Computed values

rVV10 run on triclinic C20H17ClN2O4 (P1), at p = 2 GPa finished: mean atomic volume = 8.8 Å3/atom [experimental value: C20H17ClN2O4 (P1) at ambient pressure: volume = 10.29 Å³/atom (296 K, diffraction)]
PBEsol run on Cu2ZnGaTe4 (I-4), +0.5% uniaxial strain along [100] finished: mean atomic volume = 26.3 Å3/atom
HSE06 run on tetragonal Rb2SI4 (I4/mmm) finished: mean atomic volume = 47.8 Å3/atom
r2SCAN+rVV10 run on rhombohedral Hf3Fe4In (R-3m) finished: mean atomic volume = 14.8 Å3/atom
MACE-MPA-0 (machine-learned potential) run on monoclinic InGa3P2As2 (Cm) finished: mean atomic volume = 23.6 Å3/atom
PBEsol run on triclinic Rb2BaZn2S4 (P-1) (remark: doubtful: it relaxed to a cell whose proportions differ from the given one's by over 8%) finished: mean atomic volume = 28.1 Å3/atom
r²SCAN run on rhombohedral InMgSb (R3m) finished: mean atomic volume = 27.6 Å3/atom
HSE06 run on A-type yttrium oxide (P-3m1), -3% axial strain in the [11-20] direction finished: mean atomic volume = 13.4 Å3/atom [experimental value: unstrained Y2O3 (Ia-3): volume = 14.87 Å³/atom (diffraction)]
r²SCAN run on orthorhombic Ba2Ti2O5 (Pmmm) finished: mean atomic volume = 14.3 Å3/atom
HSE06 run on orthorhombic BaSr2S3 (Immm) finished: mean atomic volume = 29.3 Å3/atom
r²SCAN run on monoclinic Ni4AuIn (C2/m) finished: mean atomic volume = 13.1 Å3/atom
rev-vdW-DF2 run on monoclinic Ge3As2Sb (C2/m), -1.5% biaxial strain parallel to (001) finished: mean atomic volume = 24.3 Å3/atom